Calculated properties

crystal; symmetry; functional; remark; highest-frequency Γ mode without LO–TO splitting [cm-1]; measured
ZrTiO₄; R3̄m, rhombohedral; GGA-PBEsol; without LO-TO splitting; 596; ZrTiO4 (zirconium titanate, Zr/Ti disordered, Pbcn): highest zone-centre phonon 790 cm⁻¹ (powder, Raman spectroscopy)
Li₂HfMoO₆; R3, rhombohedral; PET-OMat-S (machine-learned potential); without LO-TO splitting; 830; -
MgZr2P3Cl; P4/mmm; MACE-MPA-0 (machine-learned potential); without LO-TO splitting; 273; -
Zn₄OsN₄; P4̄3m, cubic; PET-OMat-S (machine-learned potential); without LO-TO splitting; 641; -